Computed values

[GGA-PBEsol] SrMgHfPbO6 (Pmm2), on the lattice of SrMgHfTiO6: average distance from each atom to its closest neighbor = 2.040 Å, mean Pb-site bond distance (CN = 5) = 2.042 Å
[GGA-PBE] Ta2O5 (tantalum oxide) (C2/m, no. 12), (100)-plane biaxial strain: -1%: conduction-band effective mass = 0.78 m_e
[GGA-PBEsol] C54 Al2Ru, uniaxial [100] strain of +2%: lowest optical phonon frequency at Γ (imaginary shown as negative) = 118.2 cm^-1
[GFN1-xTB (tight binding)] Pb4SnSe5 (lead tin selenide) (I4/mmm, no. 139), (001)-plane biaxial strain: -3%: strain energy = 43.81 meV atom⁻¹, average of the two in-plane principal stresses (tension taken as positive) = -9.672 GPa
[GGA-PBEsol] HfSnO4 (hafnium tin oxide) (Cmmm, no. 65), (001)-plane biaxial strain: +1%: theoretical direct band gap = 2.207 eV
[GGA-PBEsol] MnZn intermetallic (Pm-3m, no. 221): average volume per atom = 12.7 Å³ per atom [measured: volume = 14.47 Å³/atom (diffraction)]
[GGA-PBE] CoIr2Si6 (cobalt iridium silicide) (P-3m1, no. 164), uniaxial [1-100] strain of -1%: average volume per atom = 14.7 Å³ per atom
[r²SCAN] Hf2ZrNiSi4 (Pm), +1% uniaxial strain along [010]: a = 5.102 Å, cell length b = 3.790 Å, c-axis lattice parameter = 6.832 Å, crystallographic density D_x = 7.907 g/cc, average distance from each atom to its closest neighbor = 2.480 Å, smallest first-neighbour distance of silicon = 2.280 Å
[AM05] MgBi2TiS6 (magnesium bismuth titanium sulfide) (R3, no. 146): hole conductivity effective mass (directional harmonic mean) = 0.665 m_e
[MACE-MPA-0 (machine-learned potential)] tetragonal BaO2 (I4/mmm, no. 139), (100)-plane biaxial strain: +0.8%: average volume per atom = 17.6 Å³ per atom [measured: unstrained BaO2 (I4/mmm): volume = 16.52 Å³/atom (diffraction)]
[PBE+U] GdCu3In3 (Pmmn): highest spin moment of any atom = 6.940 Bohr magnetons
[LDA] Cs3AgO (cesium silver oxide) (P63/mmc, no. 194), (10-10)-plane biaxial strain: -3%: hole conductivity effective mass (directional harmonic mean) = 5.002 m_e, strain energy = 6.906 meV atom⁻¹, average of the two in-plane principal stresses (tension taken as positive) = -1.117 GPa